First-principles data

With PET-MAD-S 1.6 (machine-learned potential), we obtain for spinel cadmium indium sulfide a cell volume per atom of 23 Å3/atom. Measurements on it find a volume of 22.48 Å³/atom (diffraction).

Calculations on Cd1 S2 Zn1 (P-4m2, tetragonal) with MS2 yield a cell volume per atom of 22 Å3/atom.

Calculations on rocksalt potassium fluoride with r2SCAN+rVV10 yield a cell volume per atom of 18 Å3/atom. Measurements on it find a volume of 19.11 Å³/atom (diffraction).

Calculations on fluorite CdF2 (Fm-3m) (at 6 GPa) with GGA-PBEsol yield a cell volume per atom of 12 Å3/atom. Experimentally, CdF2 (Fm-3m) at ambient pressure has a volume of 13.03 Å³/atom (diffraction).